First-principles data

Task: estimate the HSE06@PBE result for GeSiO4 in I41md.
Answer: theoretical Eg 4.99 eV

Task: estimate the PBEsol result for MgPbSeTe in P3m1, no. 156.
Answer: ρ 5.309 g/cm^3, mean nearest-neighbour (NN) spacing 2.763 Å, cell parameter a 4.292 Å, unit-cell parameter c 8.587 Å and ⟨dNN⟩ (Mg site, 4-fold coordination) 2.653 Å

Q: What does PBE give for Ga4PN3 in P-43m, no. 215?
A: The lowest zone-centre optic mode frequency (negative when imaginary) is 147.2 cm^-1.

Task: estimate the PBE+D3(BJ) result for GaIn3Se4 in Cm, no. 8.
Answer: hole effective mass mh* harmonically averaged over directions 0.118 mₑ, G_VRH 15.47 GPa, Hill-averaged Young's modulus 39.13 GPa and polycrystalline Poisson's ratio ν (Hill average) 0.265

Task: estimate the LDA result for Co3N4 in Fd-3m, no. 227 (on the lattice of Co3O4) (remark: doubtful).
Answer: DOS within ~0.4 eV of EF 0.826 states/eV per atom

Q: What does PBE give for a sheet of GeS?
A: The lowest zone-centre optic mode frequency (negative when imaginary) is 86.50 cm^-1.

Task: estimate the RPBE result for NiPdGeSi in Pmc21, no. 26.
Answer: DOS within ~0.2 eV of EF 0.294 states/eV per atom

Q: What does PBE give for AuCoSi2As2 in R3m, no. 160?
A: The volume is 17.2 Å³/atom.

Task: estimate the PW91 result for HfWO5 in I4mm.
Answer: theoretical Eg 1.55 eV

Task: estimate the PBE result for Fe2SnSi in P-6m2 (at 6 GPa).
Answer: magnetization M 0.56 μB/atom

Q: What does PBE give for GaInScN3 in P3m1, no. 156 (+2.25% uniaxial strain along [1-100], other dimensions held) (remark: doubtful)?
A: The average electronic part of the relative permittivity is 7.779 and the n∞ (orientational average) is 2.789.

Task: estimate the PBEsol result for CsCu2Br3 in Cmcm (+0.5% uniaxial strain along [010]).
Answer: theoretical direct gap Eg,dir 1.448 eV
In the lab, unstrained CsCu2Br3 (Cmcm) shows an optical gap of 3.89 eV (powder, photoluminescence excitation peak at room temperature).

Task: estimate the PET-OMat-S (machine-learned potential) result for ScGaN2 in R3m, no. 160 (on the lattice of GaAlN2).
Answer: lowest zone-centre optic mode frequency (negative when imaginary) 89.97 cm^-1

Q: What does PBEsol give for Hf2N2S in P-3m1, no. 164?
A: The lowest zone-centre optic mode frequency (negative when imaginary) is 120.4 cm^-1.

Task: estimate the GFN1-xTB (tight binding) result for alpha-Si3N4 in P31c (+0.5% biaxial strain in the (11-20) plane).
Answer: volume 11.5 Å³/atom
Experimentally, unstrained Si3N4 (P31c) has a volume of 10.49 Å³/atom (diffraction).

Q: What does PBEsol0 give for Ge2Sb2Te5 in P1, no. 1 (P1 order with 50% unlike pairs)?
A: The theoretical Eg is 1.38 eV.
In experiments on Ge2Sb2Te5 (amorphous), the optical gap is 0.7 eV (optical absorption).

Q: What does PBEsol+D3(BJ) give for fluorite-type CuAl2?
A: The lowest zone-centre optic mode frequency (negative when imaginary) is 281.5 cm^-1.

Q: What does PBE give for Mg2SrAs2 in P-3m1, no. 164?
A: The volume is 25.5 Å³/atom.

Q: What does PBE+U give for NiScBO4 in Pmc21, no. 26?
A: The volume is 10.4 Å³/atom.

Q: What does PBEsol give for MoWN2 in Cm, no. 8?
A: The volume is 9.9 Å³/atom.

Task: estimate the SCAN result for In4SiO8 in C2/m, no. 12 (at 1.5 GPa).
Answer: theoretical direct gap Eg,dir 2.031 eV

Task: estimate the vdW-DF-cx result for TiWO4 in Pmn21, no. 31.
Answer: DOS within ~0.4 eV of EF 0.417 states/eV per atom

Task: estimate the PBEsol result for Sr2SnTiO6 in Fm-3m (+1.2% uniaxial strain along [110]).
Answer: E_strained − E_unstrained 1.266 meV atom⁻¹ and uniaxial tensile stress (negative in compression) 2.904 GPa

Task: estimate the PBE+U result for Pr2NiPtO6 in P21/c.
Answer: E_f -2.49 eV per atom